ordered Ge$_{0.25}$Si$_{0.75}$ [P3m1, trigonal], +1.5% biaxial strain in the (0001) plane
functional: CHGNet 0.3.0 (machine-learned potential)
remark: without LO-TO splitting
highest zone-center phonon: 364 cm⁻¹
experiment: Ge0.25Si0.75 (diamond-type random alloy, Fd-3m): highest zone-centre phonon = 502 cm⁻¹ (film, 300 K, Raman scattering)

SbI$_3$ (antimony triiodide), two-dimensional (2D) nanosheet
functional: PET-OMat-S (machine-learned potential)
remark: without LO-TO splitting
highest zone-center phonon: 168 cm⁻¹

AuLiSb [P4/nmm, tetragonal]
functional: MACE-MPA-0 (machine-learned potential)
remark: without LO-TO splitting
highest zone-center phonon: 278 cm⁻¹

NiScO$_3$ [R3, rhombohedral]
functional: PET-OMat-S (machine-learned potential)
remark: without LO-TO splitting
highest zone-center phonon: 575 cm⁻¹

V$_2$NbSi$_6$ [C222, orthorhombic]
functional: MACE-MPA-0 (machine-learned potential)
remark: without LO-TO splitting
highest zone-center phonon: 408 cm⁻¹

FeMg$_3$F$_8$ [Cmmm, orthorhombic]
functional: DFT-PBEsol
remark: without LO-TO splitting
highest zone-center phonon: 504 cm⁻¹

YRbTe$_2$ [P6$_3$/mmc, hexagonal]
functional: DFT-PBE
remark: without LO-TO splitting
highest zone-center phonon: 185 cm⁻¹

Ga2S3 [R-3c], +2.4% biaxial strain in the (0001) plane
functional: DFT-PBE
remark: without LO-TO splitting
highest zone-center phonon: 328 cm⁻¹
experiment: unstrained Ga2S3 (Cc): highest zone-centre phonon = 411 cm⁻¹ (powder, infrared spectroscopy)

ordered W$_{0.5}$Mo$_{0.5}$ [Cmmm, orthorhombic], -3.6% biaxial strain in the (001) plane
functional: MACE-MPA-0 (machine-learned potential)
remark: without LO-TO splitting
highest zone-center phonon: 249 cm⁻¹

anatase titanium dioxide, +2% biaxial strain in the (001) plane
functional: GFN1-xTB (tight binding)
remark: without LO-TO splitting
highest zone-center phonon: 496 cm⁻¹
experiment: unstrained TiO2 (anatase, I41/amd): highest zone-centre phonon = 639 cm⁻¹ (powder, Raman)

CuSbOS [R3m], at 2 GPa
functional: DFT-PBE
remark: without LO-TO splitting
highest zone-center phonon: 311 cm⁻¹

ordered Al$_{0.75}$Ga$_{0.25}$As [P$\bar{4}$3m, cubic], -0.75% biaxial strain in the (111) plane
functional: DFT-PBEsol
remark: without LO-TO splitting
highest zone-center phonon: 377 cm⁻¹